- HfWO4 (space group I41md), (110) surface, 9.6 Å film: PBEsol electron work function 4.38 eV
- SrHI (space group P4/nmm): HISS calculated bandgap 4.72 eV
- C15 TiCo2 (space group No. 227), chromium-on-titanium substitution, 1 in 8: HSE06 density of states within about 0.4 eV of the Fermi energy 0.394 states/eV per atom, spin polarization near EF -7.02 %, total spin moment ms of the cell 19.84 μ_B, maximum local spin moment 3.496 μ_B
- Ti2Ta2NbRu5 (space group P4/mmm), (101) surface, 12.0 Å film: r2SCAN+SOC electron work function 3.77 eV
- V3AsN (space group No. 63): PBEsol+DMFT maximum PM-phase persistent d-shell moment 0.278 μ_B, highest instantaneous on-site magnetic moment of the d electrons 1.863 μ_B, m*/m_band 1.365
- Pt3TeS4Se, neutral S vacancy (site 2 of 2) in a sheet, 36-atom cell: r2SCAN+rVV10 (remark: doubtful) electron affinity (EA) 4.36 eV
- Be6CdHgS8 (space group No. 216): PBEsol mean atomic volume 16.7 Å^3/atom
- AlB2N3 (space group No. 186), zinc-on-aluminum substitution, 12.5% Zn: PBEsol (remark: doubtful) total spin moment ms of the cell 0.360 μ_B, maximum local spin moment 0.065 μ_B
- D022 NbAl3, cobalt-on-niobium substitution, 1 in 9: SevenNet-l3i5 (machine-learned potential) energy of substitution 1.08 eV
- MgPt5P (space group No. 123), sulfur-on-phosphorus substitution, 1 in 4: LDA density of states within about 0.4 eV of the Fermi energy 0.387 states/eV per atom
- MgCd2S2Se (space group Imm2), (100) surface, 10.4 Å film: r2SCAN+SOC electron affinity (EA) 3.95 eV
- Ti7Mn2(110) surface (space group No. 12), 11.5 Å film: r2SCAN-L electron work function 3.51 eV
- BaPdP (space group P-6m2), (11-20) surface, 8.3 Å film: PBEsol calculated bandgap 0.00 eV
- Mo3WPt8 (space group C2/m): PBEsol formation energy -0.40 eV atom⁻¹
- C15 TaV2, calcium-on-tantalum substitution, 1 in 8: SevenNet-l3i5 (machine-learned potential) energy of substitution 3.12 eV
- BaRh2Sn(10-10) surface (space group No. 194), 11.8 Å film: HISS calculated bandgap 0.00 eV
- MgCd2Zn2S5(100) surface (space group No. 44), 7.9 Å film: HSE06 ionization potential (IP) 6.60 eV
- TaRh2(101) surface (space group No. 141), 7.6 Å film: optB86b-vdW density of states within about 0.2 eV of the Fermi energy 0.749 states/eV per atom
- TaCo4Ga3(100) surface (space group No. 139), 6.1 Å film: PBEsol electron work function 4.87 eV
- HfVGa, (100)-oriented slab, about 9 Å thick (on the ordered crystal's own axes), with In for the outermost Ga: r2SCAN density of states within about 0.2 eV of the Fermi energy 0.967 states/eV per atom
- Li2OsCl6 (space group No. 148), tantalum-on-osmium substitution, 1 in 4: r2SCAN+D3(BJ) energy of substitution -5.24 eV
- imiterite Ag2HgS2(010) surface, 11.8 Å film: HSE12s calculated bandgap 1.74 eV
- Y4ScAg5(110) surface (space group No. 123), 7.4 Å film: PBEsol density of states within about 0.2 eV of the Fermi energy 0.991 states/eV per atom
- Bi3SeS3(010) surface (space group No. 11), 9.6 Å film: PBEsol density of states within about 0.2 eV of the Fermi energy 0.176 states/eV per atom
- TaSn2S4Se2 (space group No. 8), freestanding sheet, 2 layers: LDA (remark: doubtful: the cells may differ in a second way, such as a distortion that only some of them made, so their differences needn't come from the stated change) density of states within about 0.2 eV of the Fermi energy 0.222 states/eV per atom
- TiSnS4 (space group No. 14): PBEsol mean atomic volume 18.9 Å^3/atom
- Zr4NiCu(101) surface (space group No. 124), 6.0 Å film: HISS+SOC density of states within about 0.2 eV of the Fermi energy 0.832 states/eV per atom
- Ba2TeSe (space group No. 123): PBEsol0 (remark: doubtful: it includes the strain energy of another functional's geometry) formation energy referenced to the Pm-3m phases of BaTe and BaSe 36.53 meV per atom
- CaPtAl (space group Pbcm): MACE-MPA-0 (machine-learned potential) mean atomic volume 21.1 Å^3/atom [measured: CaPtAl (Pnma): volume 19.82 Å³/atom (293 K, diffraction)]
- LiTaIrAl(110) surface (space group No. 216), 19.4 Å film: vdW-DF-C09 electron work function 3.45 eV
- Rb2PdO2 (space group No. 36), barium-on-rubidium substitution (4-fold site), 1 in 12: PBEsol total spin moment ms of the cell 1 μ_B, maximum local spin moment 0.235 μ_B
- GaSbSe2Te (space group No. 156): HSE06+D3(BJ) density of states within about 0.4 eV of the Fermi energy 0.082 states/eV per atom